2H-copper indium oxide (P6₃/mmc), (0001)-plane biaxial strain: +3.6% by r²SCAN+D3(BJ) -> calculated smallest direct gap 1.128 eV
cubic perovskite cesium lead trifluoride by r²SCAN+D3(BJ) -> calculated smallest direct gap 3.294 eV
vanadium(V) oxide (V₂O₅) (Cmcm) by DFT-LDA -> calculated smallest direct gap 2.232 eV [experimental value: V2O5 (Pmmn): smallest direct gap 2.3 eV (powder, diffuse reflectance)]
InGa₃TeSe₃ (P3m1), uniaxial strain ε = +1% along [112̄0] by B3LYP (remark: doubtful: the step to a band edge, which was taken from another method's bands, may not hold here) -> calculated smallest direct gap 0.856 eV
AlB3N2P2 (Cm) by DFT-LDA -> calculated smallest direct gap 0.811 eV
KFeTe₂ (C2/c), (010)-plane biaxial strain: +3% by mBJ -> calculated smallest direct gap 0.857 eV
demicheleite-(Cl) (bismuth sulfide chloride), (001)-plane biaxial strain: +0.5% by r²SCAN+D3(BJ) -> calculated smallest direct gap 2.229 eV [experimental value: unstrained BiSCl (Pnma): band gap 1.9 eV (powder)]
HfZr₂TiO₈ (C222) by revTPSS -> calculated smallest direct gap 3.118 eV